DFT-PBE run on ordered TiGa₀.₅Al₀.₅ [Cmmm], under uniaxial strain of +1.5% in the [010] direction, other dimensions fixed finished: mean distance to the closest neighbouring atom = 2.815 Å, minimum first-shell coordination distance d_min of Al = 2.815 Å, distance from aluminum to the furthest atom in its first coordination sphere = 2.856 Å
DFT-PBE run on BiLiO₂ [I4₁/amd] finished: hole effective mass (harmonic mean over directions) = 0.169 m_e
PET-OMat-S (machine-learned potential) run on La5Pb3C [P63/mcm] finished: lowest optical phonon frequency at Γ (imaginary shown as negative) = -28.35 1/cm
GFN1-xTB (tight binding) run on PbSe, free-standing 2D crystal finished: average in-plane Young's modulus Y2D = 68.02 N/m
DFT-r2SCAN run on CuZn2I6, sheet (remark: doubtful) finished: magnetic moment = 0.1 μB per atom
DFT-PBEsol run on Mn₃NPt [P4̄m2] finished: volume = 11 A^3/atom; vs measured: Mn3NPt (Pm-3m): volume = 12.53 Å³/atom (diffraction)
DFT-PBEsol run on InLiS [Pma2] (remark: doubtful: it includes the strain energy of another functional's geometry) finished: formation enthalpy = -0.7 eV atom⁻¹
PET-OMat-S (machine-learned potential) run on NbO₄V [Cmmm] finished: volume = 12 A^3/atom
DFT-PBEsol run on YCu2GaO4 [P-3m1] finished: volume = 13 A^3/atom
DFT-PBEsol run on ordered In₀.₅Al₀.₅P₀.₅As₀.₅ [P3m1], +1% (0001) biaxial strain finished: strain perpendicular to the (0001) plane = -0.509 %
DFT-PBEsol run on ilmenite-type NaNbO3 [R-3] finished: ΔE relative to Cmcm = -6.74 meV atom⁻¹
DFT-PBEsol run on N₄Sn₃ [P31c], uniaxial strain ∥ [11̄00]: +2.4% finished: ΔE vs. the undeformed cell = 3.728 meV atom⁻¹, uniaxial tensile stress (negative in compression) = 2.996 GPa
HSE06@PBE run on BiSbSeTe2 [R3m] (remark: doubtful: the gap is so narrow that the bands may be crossed or inverted) finished: calculated minimum direct energy gap = 0.042 eV
RPBE run on ordered Cd₀.₅Zn₀.₅Te [P3m1] finished: formation enthalpy = -0.5 eV atom⁻¹
PW91 run on Li3In [I4/mmm] finished: formation enthalpy = -0.3 eV atom⁻¹
r2SCAN+rVV10 run on O₅Ta₂ [Pmm2], -3% equibiaxial strain in (001), other strain components zero finished: hole effective mass (harmonic mean over directions) = 1.873 m_e
DFT-PBEsol run on YHfFe2Co2 [Imm2] finished: magnetic moment = 0.8 μB per atom
DFT (LDA) run on Pb2Si3C3Sn2 [R3m], at 8 GPa finished: density of states within about 0.2 eV of the Fermi energy = 0.275 states/eV per atom
r2SCAN+rVV10 run on CuO [P6₃/mmc] finished: volume = 12 A^3/atom; vs measured: CuO (C2/c): volume = 9.85 Å³/atom (diffraction)
DFT-PBEsol run on Cu₂O₂Pb [C2/c] finished: cell length a = 8.047 Å, b = 8.153 Å, c = 5.892 Å, mass density = 8.409 g/cm^3, mean distance to the closest neighbouring atom = 1.928 Å, lattice parameter β (conventional cell) = 131.5 degrees; vs measured: a = 8.223, b = 8.289, c = 6.015 Å (diffraction, on the paper's own axes)
DFT-PBEsol run on Li2ZrF6 [P-31m], +1% biaxial strain in the (0001) plane, other dimensions held (remark: without LO-TO splitting) finished: highest optical phonon frequency at Γ = 565 1/cm
PET-OMat-S (machine-learned potential) run on Se₂W, free-standing 2D crystal, both in-plane lattice constants changed by +1% finished: lowest optical phonon frequency at Γ (imaginary shown as negative) = 166.6 1/cm
DFT-PBEsol run on ordered Al₀.₇₅In₀.₂₅P [P4̄3m] finished: hole effective mass (harmonic mean over directions) = 0.352 m_e
r2SCAN+rVV10 run on paraelectric ISSb [Pnma] finished: volume = 30 A^3/atom; vs measured: volume = 29.49 Å³/atom (diffraction)